First-principles data

Within DFT-HSE06, LuMn₂Ge₂ in Fmmm is found to have a calculated band gap of 0.00 eV. K₂Li₃I₅ in C2/m was studied in revPBE0, where its calculated band gap equals 5.74 eV. Within LAK, Si₇C in Amm2 is found to have a calculated band gap of 0.00 eV. Within DFT-HSE06, LiNb3O8 in C2/c is found to have a calculated band gap of 4.37 eV. Experimentally, LiNb3O8 (P21/c) has a band gap of 3.76 eV (powder, diffuse reflectance).